First-principles data

HSE run on Mn₂Ga₂S₅ (space group P3̄m1), non-spin-polarized finished: computed band gap Eg = 0.0 eV; vs experiment: Mn2Ga2S5 (P-3m1): band gap 1.58 eV (powder, diffuse reflectance)
rVV10 run on C₂H₄N₂NiO₄ (space group P2₁/c) (remark: not the ground state) finished: bulk modulus B0 = 23 GPa
rev-vdW-DF2 run on Ti₂SnMoS₈ (space group Pmm2), cell parameters taken from Ti₂VMoS₈ finished: electronic density of states near the Fermi level (within about 0.4 eV) = 0.499 states/eV per atom
DFT-LDA run on TaMn₂B (space group Cmcm) finished: electronic density of states near the Fermi level (within about 0.4 eV) = 0.837 states/eV per atom
AM05 run on Hf₃SiO₈ (space group I4̄2m) finished: harmonic mean of the directional hole effective masses = 2.148 m0
PBEsol+D4 run on KRb₃Li₄Te₄ (space group Pmm2) finished: E − E(I4mm ordering) = -0.258 meV/atom
revPBE0 run on LiH₂I (space group P2₁/m), (001)-plane biaxial strain: +1.5%, cell clamped out of plane finished: computed band gap Eg = 6.7 eV
HSE run on Bi3GaS3Te3 (space group Pm) finished: strong-absorption onset (α = 10 μm⁻¹) = 2.128 eV, reflectance R at λ = 589 nm = 43.09 %, real part of the complex refractive index at 589 nm = 4.782, optical extinction coefficient at a wavelength of 589 nm = 0.423, real part of the complex refractive index at 193 nm = 0.932, optical extinction coefficient at a wavelength of 193 nm = 1.849
TPSS run on B3 BeS, biaxially strained by -2% in the (001) plane finished: computed minimum direct band gap = 5.886 eV
GGA-PBEsol run on La₆UO₁₂ (space group R3̄) finished: harmonic mean of the directional hole effective masses = 3.915 m0
r²SCAN-L run on Mg2ZnAl (space group P21/m), P21/m order with 0% unlike pairs finished: electronic density of states near the Fermi level (within about 0.4 eV) = 0.351 states/eV per atom
HSE run on CaCrCl6 (space group R-3) finished: frequency of the lowest Γ-point optical mode (negative values denote imaginary frequencies) = 82.45 cm-1
GGA-PBEsol run on Ta₃W₃Ti₂ (space group Immm) (remark: without LO-TO splitting) finished: ω_max(Γ) = 247 cm-1
DFT-LDA run on Sr₄CaSnS₆ (space group C2/m) finished: cell volume per atom = 25 Å³ per atom
GGA-PBEsol run on KGaGeO₄ (space group I4̄), [110] axis strained uniaxially by -2% (remark: doubtful) finished: harmonic mean of the directional hole effective masses = 4.137 m0
rVV10 run on C₅₀H₅₆F₄N₄O₂ (space group P1̄) finished: frequency of the lowest Γ-point optical mode (negative values denote imaginary frequencies) = 27.51 cm-1
DFT-LDA run on MnRhCoGe (space group F-43m) finished: formation enthalpy = -0.2 eV atom⁻¹
GGA-PBEsol run on Ba₄BiTe₂I (space group I4/mmm) (remark: doubtful) finished: electron effective mass = 0.29 m0
GGA-PBEsol run on CoPtO₄ (space group I4₁md), ferromagnetic order finished: electronic density of states near the Fermi level (within about 0.4 eV) = 0.638 states/eV per atom, spin polarization near EF = -7.63 %, largest local magnetic moment (spin contribution) = 0.863 μB
rev-vdW-DF2 run on Te₂O₂SeS (space group Pm), biaxially strained by +2% in the (001) plane (remark: doubtful: it relaxed to a cell whose proportions differ from the given one's by over 8%) finished: strong-absorption onset (α = 10 μm⁻¹) = 1.743 eV, reflectance R at λ = 589 nm = 46.22 %, real part of the complex refractive index at 589 nm = 4.868, optical extinction coefficient at a wavelength of 589 nm = 1.333, real part of the complex refractive index at 193 nm = 1.022, optical extinction coefficient at a wavelength of 193 nm = 1.373
r²SCAN run on Ti2Zr2O (space group P4/mmm), -0.8% biaxial strain in the (110) plane finished: strain along the (110) plane normal = 0.666 %
optB88-vdW run on Ba₂IrO₄ (space group P2/m) finished: computed band gap Eg = 0.0 eV; vs experiment: Ba2IrO4 (I4/mmm): band gap 0.11 eV (film, 295 K, optical absorption edge)
HSE06+D3 run on C₆F₈O₄ (space group P1̄), [100] axis strained uniaxially by -3% finished: d_max from O to its first coordination shell = 1.383 Å
AK13 run on InGa2Al3As6 (space group P3m1), -1.6% uniaxial strain along [11-20] finished: electron effective mass = 0.20 m0
r²SCAN run on In₂B₂PAs₃ (space group Cm), biaxially strained by -1.5% in the (010) plane (remark: doubtful: the gap is so narrow that the bands may be crossed or inverted) finished: computed minimum direct band gap = 0.073 eV
GGA-PBEsol run on ScGa₂AlN₄ (space group I4̄) finished: ε(0) = 11
HSE run on fcc Au, +2.4% uniaxial deformation along [110], cell otherwise fixed finished: electronic density of states near the Fermi level (within about 0.2 eV) = 0.233 states/eV per atom, avg. Fermi velocity vF = 16.51 10⁵ m/s
r²SCAN+rVV10 run on Si5H10N2Te2 (space group C2/c), at 6 GPa finished: cell volume per atom = 12 Å³ per atom
GW (G0W0@r²SCAN) run on C₉H₈ClNO₃ (space group P1̄), pressure: 6 GPa finished: computed band gap Eg = 4.7 eV
SevenNet-0 (machine-learned potential) run on Ba₂SrO₃ (space group C2/m), atomic ordering with C2 symmetry finished: aggregate shear-wave velocity VS = 2.466 km s⁻¹, θD^el = 298.9 K
BLYP run on L12-ordered Cu₃Ag finished: cell volume per atom = 14 Å³ per atom
BLYP run on Co3Cu3Sn2 (space group Pmmm) finished: electronic density of states near the Fermi level (within about 0.2 eV) = 0.920 states/eV per atom, spin polarization near EF = -43.36 %, largest local magnetic moment (spin contribution) = 0.704 μB